{"formula": "cubic La4Pd6O19(211) surface", "sg": "I23", "case": "slab: large", "xc": "RPBE", "adsorption energy of OH by RPBE [eV]": 0.64, "adsorption energy of OOH by RPBE [eV]": 3.81, "adsorption energy of OH less that of OOH by RPBE [eV]": -3.17}
{"formula": "Cd3BeO4", "sg": "Pmn21", "case": "interstitial H", "xc": "derived from HSE06, and from a hydrogen-like model (on r2SCAN's band mass), and from the study of a defect (r2SCAN, against HSE06's band edges)", "formation energy of H⁺ at hydrogen's donor level [eV]": 0.47}
{"formula": "GeMoO4", "sg": "P21212", "xc": "r2SCAN+U", "density [g/cm³]": 6.26}
{"formula": "Rh3IrIn4", "sg": "Im-3m", "xc": "r2SCAN+rVV10", "formation energy [eV per atom]": -0.43}
{"formula": "rhombohedral Zr15WO9N16(10-10) surface", "sg": "R3", "xc": "DFT (r2SCAN)", "surface energy [J/m²]": 1.72}
{"formula": "monoclinic Zn15PtSn8O32", "sg": "C2/m", "case": "no spin", "xc": "r2SCANh", "density [g/cm³]": 6.74}
{"formula": "monoclinic Sr2BiCuTi2O9", "sg": "Cc", "xc": "DFT (r2SCAN)", "net magnetic moment [μB per atom]": 0.00}
{"formula": "spinel ZnCr2S4", "sg": "Fd-3m", "xc": "DFT (r2SCAN)", "bulk modulus [GPa]": 96, "experiment": "bulk modulus 96 GPa (300 K, synchrotron powder XRD in a diamond anvil cell with helium)"}
{"formula": "Sc7AlN8", "sg": "R-3m", "xc": "DFT (r2SCAN)", "calculated band gap [eV]": 0.43}
{"formula": "hexagonal CsTi8Sb9", "sg": "P-6m2", "xc": "r2SCAN+rVV10", "bulk modulus [GPa]": 73}
{"formula": "hexagonal Ga2O3(11-20) surface", "sg": "P6_3/mmc", "xc": "DFT (r2SCAN)", "surface energy [J/m²]": 1.39}
{"formula": "orthorhombic Ti4PdZnGa10", "sg": "Immm", "xc": "DFT (r2SCAN)", "net magnetic moment [μB per atom]": 0.00}
{"formula": "hexagonal ordered LiSrSb0.75As0.25", "sg": "P6_3/mmc", "xc": "hybrid DFT (HSE06)", "calculated band gap [eV]": 1.50}
{"formula": "Ni3As", "sg": "Cmcm", "xc": "DFT (r2SCAN)", "volume [Å³ per atom]": 11.8}
{"formula": "orthorhombic TbIrSe3", "sg": "Pnma", "xc": "r2SCAN+rVV10", "remark": "4f moments left out", "net magnetic moment [μB per atom]": 0.00}
{"formula": "Ca15OsO16", "sg": "Cmmm", "xc": "DFT (r2SCAN)", "volume [Å³ per atom]": 13.4}